First-principles data

At the mBJ level, Ge incorporated on the P sublattice (site 2 of 3) in rhombohedral Al$_4$AsP$_3$ (R3m, rhombohedral) (1 in every 12 substituted) (remark: doubtful: the moment doesn't fit the electron count, so bands are partly filled on this k-mesh) shows a calculated widest DOS gap near the Fermi level E$_F$ of 1.364 eV and a calculated E$_{gap}$ (HOMO-LUMO) of 0.000 eV. At the PBE0@PBE level, Rb incorporated on the Cs sublattice in tetragonal As$_3$Cd$_4$Cs (P4/mmm, tetragonal) (1 in every 4 substituted) shows a calculated widest DOS gap near the Fermi level E$_F$ of 1.218 eV and a calculated E$_{gap}$ (HOMO-LUMO) of 1.218 eV. According to HSE06@PBE, tetragonal Ba$_2$Ge$_2$O$_7$Zn (P$\bar{4}$2$_1$m, tetragonal) has a calculated widest DOS gap near the Fermi level E$_F$ of 5.109 eV and a calculated E$_{gap}$ (HOMO-LUMO) of 5.109 eV. At the r2SCAN0 level, Bi incorporated on the Ti sublattice in hexagonal C$_2$SiTi (P6$_3$mc, hexagonal) (Bi doping level: 25%) shows a calculated widest DOS gap near the Fermi level E$_F$ of 0.795 eV and a calculated E$_{gap}$ (HOMO-LUMO) of 0.000 eV. Experimentally, Al0.5Ga1.5O3 (alloy, monoclinic beta, C2/m) has a band gap of 5.15 eV (film, XPS energy loss onset). According to PBE+D3, a neutral O vacancy (site 5 of 6) in Ga3AlO6 (Cm) (30-atom cell) has a calculated widest DOS gap near the Fermi level E$_F$ of 2.554 eV and a calculated E$_{gap}$ (HOMO-LUMO) of 2.554 eV. At the MS2 level, F incorporated on the O sublattice (site 3 of 4) in triclinic B$_2$ClLaO$_4$ (P$\bar{1}$, triclinic) (1 in every 16 substituted) shows a calculated widest DOS gap near the Fermi level E$_F$ of 3.389 eV and a calculated E$_{gap}$ (HOMO-LUMO) of 1.602 eV. At the HSE06@PBE level, trigonal Al$_3$Ga$_2$InN$_6$ (P3m1, trigonal) shows a calculated widest DOS gap near the Fermi level E$_F$ of 2.234 eV and a calculated E$_{gap}$ (HOMO-LUMO) of 2.234 eV. According to HSE06+D3(BJ), orthorhombic Ca$_2$In$_2$O$_5$ (Ima2, orthorhombic) has a calculated widest DOS gap near the Fermi level E$_F$ of 2.256 eV and a calculated E$_{gap}$ (HOMO-LUMO) of 2.256 eV.